At the GGA-PBE level, rhombohedral NaAsF4 (R-3m, #166) (remark: without LO-TO splitting) shows a maximum zone-center phonon frequency (no LO-TO splitting) of 437 1/cm.

At the MACE-MPA-0 (machine-learned potential) level, NbAg3 (Pm-3m) (on the lattice of VAg3) (remark: without LO-TO splitting) shows a maximum zone-center phonon frequency (no LO-TO splitting) of 170 1/cm.

According to r²SCAN, rock-salt BaSe (Fm-3m) (remark: without LO-TO splitting) has a maximum zone-center phonon frequency (no LO-TO splitting) of 107 1/cm. Measurements on it find a highest zone-centre phonon of 100 cm⁻¹ (infrared reflection TO mode).

At the GGA-PBE level, rhombohedral Nb2MnCoSb2 (R3m, #160) (remark: without LO-TO splitting) shows a maximum zone-center phonon frequency (no LO-TO splitting) of 302 1/cm.

According to MACE-MPA-0 (machine-learned potential), orthorhombic GaSc6AlN8 (Pmm2, #25) (remark: without LO-TO splitting) has a maximum zone-center phonon frequency (no LO-TO splitting) of 644 1/cm.

According to MACE-MPA-0 (machine-learned potential), tetragonal Pb2SnTi3O9 (P4/mmm, #123) (remark: without LO-TO splitting) has a maximum zone-center phonon frequency (no LO-TO splitting) of 675 1/cm.

At the PET-MAD-S 1.6 (machine-learned potential) level, trigonal Hg2Mg4Se3Te3 (P3m1, #156) (remark: without LO-TO splitting) shows a maximum zone-center phonon frequency (no LO-TO splitting) of 313 1/cm.

According to SevenNet-0+D3(BJ) (machine-learned potential), NaMgAs (P4/nmm) (-2.4% biaxial strain in the (001) plane) (remark: without LO-TO splitting) has a maximum zone-center phonon frequency (no LO-TO splitting) of 292 1/cm.

According to PET-OMAD-S (machine-learned potential), a two-dimensional (2D) nanosheet of SbInSe2Te (remark: without LO-TO splitting) has a maximum zone-center phonon frequency (no LO-TO splitting) of 193 1/cm.

At the GGA-PBE level, Ca2ZrTiO6 (P4mm) (remark: without LO-TO splitting) shows a maximum zone-center phonon frequency (no LO-TO splitting) of 793 1/cm.

According to RPBE, tetragonal ordered InP0.5As0.5 (P-4m2, #115) (remark: without LO-TO splitting) has a maximum zone-center phonon frequency (no LO-TO splitting) of 272 1/cm.

At the WC level, NaBr2F (P4/mmm) (remark: without LO-TO splitting) shows a maximum zone-center phonon frequency (no LO-TO splitting) of 280 1/cm.

At the GFN1-xTB (tight binding) level, zinc-blende GaAs (F-43m) (-3% biaxial strain in the (001) plane) (remark: without LO-TO splitting) shows a maximum zone-center phonon frequency (no LO-TO splitting) of 226 1/cm. Experimentally, unstrained GaAs (F-43m) has a highest zone-centre phonon of 268.2 cm⁻¹ (far-infrared ellipsometry).

At the GGA-PBEsol level, trigonal Mg2ZnO3 (P-3m1, #164) (+0.8% strain applied along the [0001] axis) (remark: without LO-TO splitting) shows a maximum zone-center phonon frequency (no LO-TO splitting) of 608 1/cm.

At the PET-OMat-S (machine-learned potential) level, tetragonal HoRu2Sn2 (I4/mmm, #139) (remark: without LO-TO splitting) shows a maximum zone-center phonon frequency (no LO-TO splitting) of 251 1/cm.

According to PET-OMat-S (machine-learned potential), orthorhombic ordered HgS0.125Te0.875 (Pmmm, #47) (remark: without LO-TO splitting) has a maximum zone-center phonon frequency (no LO-TO splitting) of 125 1/cm.